First-principles data

Formula	Symmetry	System	Method	Remark	Result	measured
Cd₄S₃Se	R3m	neutral Se vacancy defect (site 1 of 2), 48-atom cell	r2SCAN+D3(BJ)-ATM	-	calculated largest E_g near the Fermi energy 1.251 eV; calculated E_LUMO − E_HOMO 1.251 eV	-
Ac2MnNiO6	C2/m	Pb substituting for Mn, 1 in 4	DD-RSH-CAM	-	calculated largest E_g near the Fermi energy 2.473 eV; calculated E_LUMO − E_HOMO 2.473 eV; total spin magnetic moment of the cell 17 μ_B; max. atomic spin moment m_s 3.137 μ_B	-
ordered inverse spinel magnesium orthotitanate	-	substitutional Ga impurity at the Ti site, 1 in 4	HSE06 hybrid DFT	-	calculated largest E_g near the Fermi energy 3.855 eV; calculated E_LUMO − E_HOMO 0.382 eV; total spin magnetic moment of the cell 1 μ_B; max. atomic spin moment m_s 0.375 μ_B	-
CsTlZn2Sb2	P-3m1	-	SCAN+rVV10	-	calculated largest E_g near the Fermi energy 0.525 eV; calculated E_LUMO − E_HOMO 0.525 eV	-
La₂NiGeO₆	C2/m	substitutional Al impurity at the Ge site, 1 in 4	r2SCAN meta-GGA	not the ground state	calculated largest E_g near the Fermi energy 1.695 eV; calculated E_LUMO − E_HOMO 0.000 eV	-
Cu₂HgSiS₄	Pmn2₁	substitutional Cr impurity at the Si site, 1 in 4	GW (G0W0 from r2SCAN)	-	calculated largest E_g near the Fermi energy 0.915 eV; calculated E_LUMO − E_HOMO 0.915 eV	-
SnSi₇C₈	C2	substitutional Ge impurity at the C site (site 1 of 4), 1 in 24	r2SCAN meta-GGA	-	calculated largest E_g near the Fermi energy 1.200 eV; calculated E_LUMO − E_HOMO 1.200 eV	-
HgZn₃O₄	Pmn2₁	-	HSE06 hybrid DFT	doubtful	calculated largest E_g near the Fermi energy 1.230 eV	-
Rb₂CdZn₂O₄	C2/m	neutral O self-interstitial, 36-atom cell	PBEsol0	-	calculated largest E_g near the Fermi energy 3.348 eV; calculated E_LUMO − E_HOMO 3.348 eV	-
SnSb₂Te₄	R3̄m	substitutional Cd impurity at the Sb site, 1 in 8	HSE06 hybrid DFT	-	calculated largest E_g near the Fermi energy 0.674 eV; calculated E_LUMO − E_HOMO 0.000 eV	-
Cs2CoS2F	P-3m1	-	HSE06 hybrid DFT	-	calculated largest E_g near the Fermi energy 2.146 eV; calculated E_LUMO − E_HOMO 2.146 eV	-
3R-LaCuO₂	-	substitutional Er impurity at the La site, 1 in 13	DD-r2SCANH	doubtful: the step to a band edge, which was taken from another method's bands, may not hold here	calculated largest E_g near the Fermi energy 4.828 eV; calculated E_LUMO − E_HOMO 4.828 eV	-
In5AlP3Sb3	Cm	-	HISS	doubtful: the k-mesh, or the interpolation on it, may be too coarse	calculated largest E_g near the Fermi energy 0.934 eV; calculated E_LUMO − E_HOMO 0.934 eV	-
InGa₂As₃	Pmm2	-	MS0	-	calculated largest E_g near the Fermi energy 0.286 eV; calculated E_LUMO − E_HOMO 0.286 eV	-
Ag2ClBr	I-42d	I substituting for Cl, 1 in 8	SCAN	-	calculated largest E_g near the Fermi energy 1.455 eV; calculated E_LUMO − E_HOMO 1.455 eV	-
La3InO6	Cmc21	-	HSE06 hybrid DFT	-	calculated largest E_g near the Fermi energy 4.358 eV; calculated E_LUMO − E_HOMO 4.358 eV	-
In₅GaP₅As	Pmm2	-	r2SCAN+D3(BJ)	-	calculated largest E_g near the Fermi energy 0.896 eV; calculated E_LUMO − E_HOMO 0.896 eV	-
cubic aluminum nitride	F4̄3m	-	PBEsol0	-	calculated largest E_g near the Fermi energy 5.191 eV; calculated E_LUMO − E_HOMO 5.191 eV	band gap 5.34 eV (zinc blende, indirect)
AgNCO	Cmcm	substitutional Zn impurity at the Ag site, 25% Zn	DFT-LDA	-	calculated largest E_g near the Fermi energy 1.099 eV; calculated E_LUMO − E_HOMO 0.000 eV	undoped AgNCO (Cmcm): optical gap 4.0 eV (optical)
GeBi2Te4	R-3m	Hf substituting for Bi, 1 in 8	rev-vdW-DF2	-	calculated largest E_g near the Fermi energy 0.812 eV; calculated E_LUMO − E_HOMO 0.000 eV	undoped GeBi2Te4 (R-3m): band gap 0.18 eV
Li₂MgTiO₄	I4̄m2	-	B3LYP	-	calculated largest E_g near the Fermi energy 3.733 eV; calculated E_LUMO − E_HOMO 3.733 eV	-
Mg₂ZnSSe₂	Cmc2₁	substitutional Hg impurity at the Zn site, 1 in 8	HSE06 hybrid DFT	-	calculated largest E_g near the Fermi energy 3.303 eV; calculated E_LUMO − E_HOMO 3.303 eV	-
potassium manganese fluoride	I4/mcm	substitutional Ga impurity at the Mn site, 1 in 8	HSEsol	doubtful	calculated largest E_g near the Fermi energy 1.931 eV	-
rhombohedral barium titanate	R3m	-	r2SCAN+D3(BJ)	-	calculated largest E_g near the Fermi energy 3.007 eV; calculated E_LUMO − E_HOMO 3.007 eV	BaTiO3 (P4mm): band gap 3.05 eV (approximate value)
Sc3In2AlN6	P2/m	-	DFT (PBEsol)	-	calculated largest E_g near the Fermi energy 0.914 eV; calculated E_LUMO − E_HOMO 0.914 eV	-
Ga3Al2P4Sb	Imm2	-	r2SCAN meta-GGA	-	calculated largest E_g near the Fermi energy 1.064 eV; calculated E_LUMO − E_HOMO 1.064 eV	-
Al₇As₄Sb₃	Imm2	-	HISS	-	calculated largest E_g near the Fermi energy 1.631 eV; calculated E_LUMO − E_HOMO 1.631 eV	Al7As4Sb3 (alloy, F-43m): band gap 1.64 eV (film, photocurrent spectrum)
In₃Ga₂Al₂As₇	P1	-	HSE06 hybrid DFT	-	calculated largest E_g near the Fermi energy 1.193 eV; calculated E_LUMO − E_HOMO 1.193 eV	-
MgVO₃	Cmcm	-	DD-RSH-CAM	-	calculated largest E_g near the Fermi energy 7.345 eV; calculated E_LUMO − E_HOMO 7.345 eV; max. atomic spin moment m_s 0.822 μ_B	-
Sn3S4Se2	-	sheet	HSE06@PBE	-	calculated largest E_g near the Fermi energy 1.781 eV; calculated E_LUMO − E_HOMO 1.781 eV	-
CdHgZnS3	Pmm2	neutral H interstitial, 24-atom cell	r2SCAN meta-GGA	-	calculated largest E_g near the Fermi energy 1.014 eV; calculated E_LUMO − E_HOMO 0.000 eV	-
BaAg₂GeSeTe₃	P1	-	HSE06 hybrid DFT	doubtful	calculated largest E_g near the Fermi energy 0.434 eV	-